Simulation summary

| formula | symmetry | measured | theory | remark | result |
|---|---|---|---|---|---|
| InSc3O6 | Cm | - | DFT-r2SCAN | - | atomic volume 12 Å^3/atom |
| TiMoSi2C4 | P3m1 | - | DFT-PBEsol | - | lowest zone-center optical phonon frequency (negative if imaginary) 92.67 cm^-1 |
| hexagonal Fe-Mo compound Fe$_2$Mo | P6$_3$/mmc | a = 4.745, c = 7.734 Å (powder) | DFT-PBEsol | doubtful | lattice parameter a 4.612 Å; c 7.634 Å; theoretical density 9.807 g/cm^3; avg. NN distance r$_{NN}$ 2.413 Å; d$_{min}$(Fe–first shell) 2.251 Å; longest Fe bond length in the first coordination shell 2.361 Å |
| trigonal HgPb$_5$S$_3$Te$_3$ | P3m1 | - | DFT-HSE06 | - | computed band gap E$_g$ 0.9 eV |